BaAuSn (121) (No. 44) was studied in r2SCAN, where its surface energy equals 0.56 J/m². a crystal of Cu$_{2}$O grown at anion share 1 and a temperature of 700 °C, with nitrogen doping of 10^18 per cm³ was studied in our DFT code (r2SCAN) (remark: in holes, at the solubility limit), where its log10 of the doping limit per cm³ equals 19.39. Within VASP (PBEsol with hybrid band edges), a crystal of GaSe grown at anion share 0.75 and a temperature of 800 °C, with beryllium doping of 10^17.6 per cm³ is found to have a log10 of the holes per cm³ of 13.43 and a supersaturation of -0.00201 eV. Si: silicon with 1 B, 1 P and 1 H added, and 1 Si removed, in charge state +1, structure b6b2bb was studied in our DFT code (PBEsol), where its energy from the start equals -0.28 eV. Within VASP (PBEsol with hybrid band edges), a crystal of SnSe grown at anion share 0.5 and a temperature of 495 °C, with sodium doping of 10^19.6 per cm³ is found to have a log10 of the holes per cm³ of 19.60, a log10 of the compensating charge per cm³ of 17.06 and a supersaturation of -0.0674 eV. Within PET-MAD, the (101) surface of HfMoRu2P2 (P21/m) is found to have an adsorption energy of whole N2 by a learned potential, which relaxed the structures of -1.37 eV. Within r2SCAN+rVV10, Li$_{3}$BO$_{3}$ (No. 176) is found to have a volume of 8.4 Å³ per atom. In the lab, Li3BO3 (P21/c) shows a volume of 8.74 Å³/atom (diffraction). VPd$_{6}$Pt$_{3}$ (No. 6) was studied in r2SCAN, where its calculated band gap equals 0.00 eV. Within r2SCAN+D4, Mo$_{3}$S$_{6}$I$_{2}$ (0001) (No. 189) (different surface termination) is found to have a surface energy of 0.53 J/m². Within r2SCAN, Lu$_{9}$Sc$_{3}$Ga$_{20}$O$_{48}$ (No. 155) is found to have a formation energy of -2.77 eV per atom. Mg3Zr (I-43m) was studied in r2SCAN, where its formation energy equals 0.07 eV per atom. Within r2SCAN, Pr$_{2}$Co$_{2}$Si$_{2}$I (No. 115) is found to have an elongation of the equilibrium shape of 1. Within PBE, WAs (P4/nmm) is found to have a formation energy of 0.12 eV per atom. ScRh$_{3}$B$_{2}$ (21$\bar{3}$0) (No. 191) was studied in r2SCAN, where its surface energy equals 2.08 J/m². BaIrF$_{6}$ (No. 148) was studied in r2SCAN (remark: the magnetic order is undecided), where its magnetic moment equals 0.12 μB per atom. Sr$_{2}$O(O$_{2}$) (No. 12) was studied in r2SCAN+rVV10, where its calculated least direct gap equals 3.68 eV.